Calculated properties

Fe4Pt (I4/m), Zn at the Pt position, 1 out of 5
functional: HSEsol
electronic DOS in a window of about ±0.4 eV centered on the Fermi energy: 0.315 states/eV per atom
spin polarisation near the Fermi level: -28.12 %
total magnetic moment per cell: 61.44 μ_B
maximum local spin moment: 3.172 μ_B

Tl2HgSnSe4 (I-42m)
functional: HSE06 hybrid DFT
unit cell dimension a: 8.197 Å
c lattice constant: 6.990 Å
experimental value: a = 8.041, c = 6.885 Å (tetragonal)

La6Ir2CoAu (R3), Mn at the Ir position (next to 1 Co and 6 La), 1 out of 6
functional: r2SCAN meta-GGA
energy of substitution: 2.5 eV

(001) Cu3Nb2O8 surface (P-1), 5.8-Å-thick slab
functional: r2SCAN+D3(BJ)
remark: not the ground state; doubtful: it includes the strain energy of another functional's geometry
specific surface energy: 1.0 J m-2

Mg2ScZn9 (C2/m), neutral Sc-on-Mg antisite, 36-atom simulation cell, with respect to the elemental phases
functional: HSE06 hybrid DFT
remark: doubtful: it includes the strain energy of another functional's geometry
energy of formation: -1.1 eV

BeZnTe2 (Pna2_1)
functional: DFT (PBEsol)
volume per atom: 25 Å^3/atom

FeNi5Pt8In2 (Fmmm)
functional: r2SCAN meta-GGA
electronic DOS in a window of about ±0.4 eV centered on the Fermi energy: 0.673 states/eV per atom
spin polarisation near the Fermi level: -51.75 %
maximum local spin moment: 3.479 μ_B
ΔH_mix relative to Fe3Pt4In (Pmmm) and Ni3Pt4In (Pmmm): -30.18 meV/atom

Nb3Br8 (triniobium octabromide), 2D form
functional: HSE06 hybrid DFT
electronic DOS in a window of about ±0.4 eV centered on the Fermi energy: 0.255 states/eV per atom

MoCoNi2 (I4/mmm)
functional: r2SCAN meta-GGA
unit cell dimension a: 3.496 Å
c lattice constant: 7.491 Å

Ti2VC (P63/mmc), (11-20) surface, 7.3 Å film
functional: HSEsol
electronic DOS in a window of about ±0.2 eV centered on the Fermi energy: 0.398 states/eV per atom

NdRu2Si2 (I4/mmm), La at the Nd position, 1 out of 5
functional: MACE-MPA-0 (machine-learned potential)
energy of substitution: 0.0 eV

Ti3VCN3 (R3m)
functional: DFT (PBEsol)
electronic DOS in a window of about ±0.2 eV centered on the Fermi energy: 0.413 states/eV per atom
G_Hill: 209.6 GPa
aggregate Young's modulus Y (VRH): 510.8 GPa
second-order elastic constant C11: 573.6 GPa
second-order elastic constant C12: 158.7 GPa
second-order elastic constant C13: 177.1 GPa

HfZrTa2Ge2 (I4mm), vanadium at the Ta position, 1 out of 10
functional: DFT (PBEsol)
electronic DOS in a window of about ±0.4 eV centered on the Fermi energy: 0.493 states/eV per atom

(100) GeSi2 surface (I4_1/amd), H-capped slab of thickness 7.8 Å
functional: DFT (PBEsol)
E_vac − E_VBM: 4.6 eV

(11-20) Hf3NbAl2C2 surface (P3m1), 8.0-Å-thick slab
functional: HISS
vacuum work function: 3.1 eV

RbLiWO4 (I-4), neutral Li vacancy, 28-atom simulation cell, with respect to the elemental phases
functional: HSE06 hybrid DFT
remark: doubtful: it includes the strain energy of another functional's geometry
energy of formation: 6.6 eV

Ni4S (P-42_1c)
functional: DFT (PBEsol)
remark: without LO-TO splitting
highest Γ-point phonon frequency: 407 cm⁻¹

Mg4Zn3 (R-3)
functional: r2SCAN meta-GGA
electronic DOS in a window of about ±0.4 eV centered on the Fermi energy: 0.294 states/eV per atom

Co4In4Sn2BiSb (Pm)
functional: HSE06 hybrid DFT
electronic DOS in a window of about ±0.4 eV centered on the Fermi energy: 0.494 states/eV per atom

LaAu (Pnma)
functional: r2SCAN meta-GGA
unit cell dimension a: 7.623 Å
b: 4.868 Å
c lattice constant: 5.938 Å
calculated density: 10.12 g/cm3
average nearest-neighbor distance: 3.120 Å
average distance from Au to its 9 nearest neighbors: 3.176 Å
experimental value: a = 7.605 Å (single crystal, 295 K, single-crystal X-ray diffraction, on the paper's own axes)

SrCa3Cu4 (P3m1), (11-20) surface, 8.3 Å film
functional: DFT (PBEsol)
vacuum work function: 3.1 eV

AlBAs2 (Cm)
functional: DFT (PBEsol)
calculated largest energy gap near the Fermi level: 0.315 eV
calculated energy separation between the highest filled and lowest empty states: 0.315 eV

Rh2Co2Hg2AlGa (P-4m2)
functional: DFT (PBEsol)
calculated band gap: 0.0 eV

Ti2TaFe (P4/mmm), neutral C interstitial, supercell size: 32 atoms
functional: r2SCAN meta-GGA
electronic DOS in a window of about ±0.4 eV centered on the Fermi energy: 0.695 states/eV per atom

RuRh3Al4 (Pmmm), neutral Al vacancy (next to 6 Al, 6 Rh and 2 Ru), 32-atom cell
functional: r2SCAN meta-GGA
mean outward relaxation of the nearest neighbours around the defect: -0.015 Å
largest displacement of a host atom: 0.055 Å

ZrTaSn2S8 (P2/m), neutral Zr-on-Sn antisite (site 1 of 2), 24-atom simulation cell, with respect to the elemental phases
functional: r2SCAN meta-GGA
remark: doubtful: it includes the strain energy of another functional's geometry
energy of formation: -3.3 eV

Pb3Hf2TiO9 (P3m1), neutral Ti-on-Pb antisite (site 1 of 3), supercell size: 30 atoms
functional: r2SCAN meta-GGA
mean outward relaxation of the nearest neighbours around the defect: -0.035 Å
largest displacement of a host atom: 0.089 Å

stannite-type Cu2CdSnTe4, Sr at the Cd position, 1 out of 4
functional: r2SCAN+SOC
remark: doubtful: it includes the strain energy of another functional's geometry
energy of substitution: -1.7 eV

SnZnSe2 (P6_3mc), 2D form, number of layers: 3
functional: DFT-LDA
remark: doubtful
E_vac − E_CBM: 6.2 eV

MgNiF5 (C2/c), neutral Mg-on-Ni antisite, supercell size: 28 atoms
functional: CAM-B3LYP
remark: not the ground state; doubtful: the run may have ended in a false, metastable or unconverged electronic or spin state
calculated largest energy gap near the Fermi level: 2.914 eV
calculated energy separation between the highest filled and lowest empty states: 0.000 eV
maximum local spin moment: 0.794 μ_B

YAu4Zn3 (R-3m)
functional: DFT (PBEsol)
unit cell dimension a: 4.398 Å
c lattice constant: 25.09 Å
calculated density: 12.72 g/cm3
average nearest-neighbor distance: 2.683 Å
minimum interatomic distance: 2.618 Å

TaNb3VN5 (Amm2), neutral Nb vacancy (site 3 of 3), 50-atom cell
functional: r2SCAN meta-GGA
mean outward relaxation of the nearest neighbours around the defect: 0.116 Å
largest displacement of a host atom: 0.148 Å